Computed values

Q: What does evGW0@r2SCAN give for monoclinic C6H3Cl2NO2 (space group P21/m)?
A: The calculated band gap Eg is 5.55 eV.

Task: estimate the vdW-DF-cx result for rhombohedral Br1 F2 K1 (space group R-3m).
Answer: electron effective mass 1.20 mₑ

Q: What does TPSS give for MnPd5Si (space group P4/mmm) (+3.6% biaxial strain in the (001) plane)?
A: The calculated band gap Eg is 0.00 eV.

Task: estimate the DD-RSH-CAM result for orthorhombic Ga1 O6 Y3 (space group Cmc21) (at 2.5 GPa).
Answer: calculated direct gap Eg,dir 6.906 eV and optical transition energy (median) 12.44 eV
When Ga1 O6 Y3 (Cmc21) at ambient pressure is measured, the band gap is 5.49 eV (powder, UV-visible absorption).

Task: estimate the PBEsol+SOC result for tetragonal Ge1 Ru2 Si1 Y1 (space group I4mm).
Answer: density of states N(E) averaged over approximately EF ± 0.2 eV 0.544 states/eV per atom

Task: estimate the evGW@r2SCAN result for C14H14N4O6 (space group P-1) (at 3 GPa).
Answer: calculated direct gap Eg,dir 5.262 eV

Q: What does vdW-DF-cx give for trigonal As1 Br1 Po1 (space group P3m1) (remark: doubtful: the gap is so narrow that the bands may be inverted)?
A: The hole effective mass (harmonic mean over directions) is 0.189 mₑ.

Task: estimate the MS2 result for rhombohedral Mn1 O3 Zr1 (space group R3c) (remark: doubtful).
Answer: electron effective mass 2.58 mₑ